{"compound": "tetragonal nickel boride Ni₂B", "space_group": "I4/mcm, no. 140", "system": "uniaxial strain ∥ [001]: -1.2%", "method": "DFT-PBEsol", "lowest zone-center optical phonon frequency (negative if imaginary) [cm^-1]": 164.3}
{"compound": "tetragonal In₃CuAs₂S₂", "space_group": "P-4m2, no. 115", "method": "SevenNet-l3i5 (machine-learned potential)", "lowest zone-center optical phonon frequency (negative if imaginary) [cm^-1]": 49.07}
{"compound": "AlInGaAsP2", "space_group": "C2221", "method": "DFT-HSE06", "ΔEf [eV per atom]": -0.49}
{"compound": "orthorhombic ordered Ga₀.₅Al₀.₅BN₂", "space_group": "Amm2, no. 38", "system": "(001)-plane biaxial strain: -2.25%, cell clamped out of plane", "method": "PET-OMat-S (machine-learned potential)", "lowest zone-center optical phonon frequency (negative if imaginary) [cm^-1]": 187.2}
{"compound": "trigonal Ti₂TaS₅Se", "space_group": "P3m1, no. 156", "method": "DFT-PBEsol", "remark": "doubtful: it includes the strain energy of another functional's geometry", "ΔEf [eV per atom]": -1.19}
{"compound": "tetragonal Nb₈Mn intermetallic", "space_group": "I4/mmm, no. 139", "method": "DFT-r2SCAN", "near-Fermi-level density of states (DOS, window half-width ≈ 0.2 eV) [states/eV per atom]": 1.144}
{"compound": "wurtz-stannite CdAg₂SiS₄", "system": "(010)-plane biaxial strain: +2.4%, cell clamped out of plane", "method": "DFT-PBEsol", "remark": "without LO-TO splitting", "ω_max(Γ) [cm^-1]": 489}
{"compound": "monoclinic ordered Na₀.₂₅Li₀.₇₅Cl₀.₅I₀.₅", "space_group": "C2, no. 5", "method": "PET-MAD-S 1.6 (machine-learned potential)", "ΔEf [eV per atom]": -1.78}
{"compound": "V2MoMn", "space_group": "F-43m", "method": "DFT-PBEsol", "compression modulus [GPa]": 249}
{"compound": "trigonal lanthanum aluminum silicide LaAl₂Si₂", "space_group": "P-3m1, no. 164", "method": "DFT-PBEsol", "remark": "without LO-TO splitting", "ω_max(Γ) [cm^-1]": 371}
{"compound": "Ti3IrRhIn3", "space_group": "P-6", "method": "DFT (LDA)", "average volume per atom [Å³ per atom]": 16.8}
{"compound": "TiRh3", "space_group": "Pm-3m", "method": "DFT-PBEsol", "average volume per atom [Å³ per atom]": 13.7, "expt.": "volume 13.96 Å³/atom (diffraction)"}
{"compound": "hexagonal iron lead germanide Fe₃PbGe₂", "space_group": "P-6m2, no. 187", "system": "in the Fe₃Sn₂Pb lattice", "method": "DFT-PBEsol", "lowest zone-center optical phonon frequency (negative if imaginary) [cm^-1]": 83.53}
{"compound": "Heusler Co₂FeGe", "system": "uniaxial strain ∥ [111]: -0.8%", "method": "DFT-r2SCAN", "remark": "without LO-TO splitting", "ω_max(Γ) [cm^-1]": 262}
{"compound": "Ca3AuN", "space_group": "Pm-3m", "method": "DFT-HSE06", "average volume per atom [Å³ per atom]": 22.6, "expt.": "volume 22.42 Å³/atom (diffraction)"}
{"compound": "Li2MgBr4", "space_group": "Cmmm", "method": "vdW-DF3-opt1", "remark": "without LO-TO splitting", "ω_max(Γ) [cm^-1]": 347}
{"compound": "trigonal WTa₅CN₅", "space_group": "P3m1, no. 156", "method": "SevenNet-0 (machine-learned potential)", "Hill-averaged shear modulus GH [GPa]": 124.5, "Hill Young's modulus EH [GPa]": 328.0, "single-crystal elastic constant C11 [GPa]": 449.7, "single-crystal elastic constant C12 [GPa]": 195.5, "single-crystal elastic constant C13 [GPa]": 190.3, "single-crystal elastic constant C33 [GPa]": 692.0}
{"compound": "orthorhombic tantalum niobium germanide Ta₂NbGe₆", "space_group": "C222, no. 21", "method": "DFT-PBEsol", "θD from elastic constants [K]": 441.7}
{"compound": "rhombohedral Mg₇Se₂Te₅", "space_group": "R3m, no. 160", "method": "PET-MAD-S 1.6 (machine-learned potential)", "remark": "without LO-TO splitting", "ω_max(Γ) [cm^-1]": 315}
{"compound": "tetragonal iridium selenide IrSe₂", "space_group": "P4₂/mnm, no. 136", "method": "optB88-vdW", "near-Fermi-level density of states (DOS, window half-width ≈ 0.2 eV) [states/eV per atom]": 1.187}
{"compound": "rock-salt InSe", "system": "under biaxial strain of +2.25% in the (001) plane", "method": "DFT-HSE06", "average volume per atom [Å³ per atom]": 25.6}
{"compound": "orthorhombic strontium lead oxide Sr₃PbO₄", "space_group": "Amm2, no. 38", "system": "under biaxial strain of +1.5% in the (100) plane", "method": "DFT-PBEsol", "lowest zone-center optical phonon frequency (negative if imaginary) [cm^-1]": -82.42, "direction-averaged optical dielectric constant": 5.502, "n∞ (orientational average)": 2.346}
{"compound": "orthorhombic Pt₄AgTiCu₄ intermetallic", "space_group": "Pmmm, no. 47", "system": "under biaxial strain of -4.5% in the (100) plane", "method": "DFT-r2SCAN", "near-Fermi-level density of states (DOS, window half-width ≈ 0.2 eV) [states/eV per atom]": 0.367, "energy relative to the unstrained structure [meV/atom]": 37.87, "average in-plane stress (tensile positive) [GPa]": -9.390}
{"compound": "orthorhombic Zn₃Se₂Te", "space_group": "C222, no. 21", "method": "DFT-PBEsol", "compression modulus [GPa]": 59}
{"compound": "trigonal Mg₆SeO₅", "space_group": "P31m, no. 157", "method": "DFT-PBEsol", "average volume per atom [Å³ per atom]": 13.6}
{"compound": "W2Mo2S7Se", "space_group": "P3m1", "system": "+0.75% biaxial strain in the (0001) plane", "method": "r²SCAN+D3(BJ)", "a-axis length [Å]": 3.207, "c lattice constant [Å]": 24.86, "density [g/cc]": 6.471, "mean distance to the closest neighbouring atom [Å]": 2.419, "minimum distance from Mo to its nearest neighbors [Å]": 2.401, "first-shell Mo bond distance (max.) [Å]": 2.513}
{"compound": "cubic rhodium bismuth sulfide RhBiS", "space_group": "P2₁3, no. 198", "method": "DFT-PBEsol", "largest normal-mode wavenumber at the simulation cell's Brillouin-zone center [cm^-1]": 311.3}
{"compound": "triclinic strontium chloride SrCl₄", "space_group": "P-1, no. 2", "method": "DFT-r2SCAN", "a-axis length [Å]": 5.353, "b-axis length [Å]": 7.882, "c lattice constant [Å]": 7.902, "density [g/cc]": 2.578, "mean distance to the closest neighbouring atom [Å]": 2.532}
{"compound": "rhombohedral BiNaSeTe", "space_group": "R3m, no. 160", "method": "PET-MAD-S 1.6 (machine-learned potential)", "lowest zone-center optical phonon frequency (negative if imaginary) [cm^-1]": 63.68, "isotropic average of the lattice thermal conductivity tensor at 300 K [W/(m·K)]": 1.140, "κ_lat ⊥ c at 300 K [W/(m·K)]": 1.357, "c-axis lattice thermal conductivity at 300 K [W/(m·K)]": 0.706, "isotopically pure lattice thermal conductivity κ_pure at 300 K, averaged over x, y and z [W/(m·K)]": 1.143}
{"compound": "orthorhombic barium lanthanum sodium sulfide BaLaNaS₃", "space_group": "Cmcm, no. 63", "method": "PET-OMat-S (machine-learned potential)", "average volume per atom [Å³ per atom]": 27.8}
{"compound": "cubic perovskite BaNbO3", "space_group": "Pm-3m", "method": "DFT (LDA)", "near-Fermi-level density of states (DOS, window half-width ≈ 0.2 eV) [states/eV per atom]": 0.232}
{"compound": "Ca3ZnN2O", "space_group": "P4/mmm", "method": "DFT-PBEsol", "θD from elastic constants [K]": 522.4}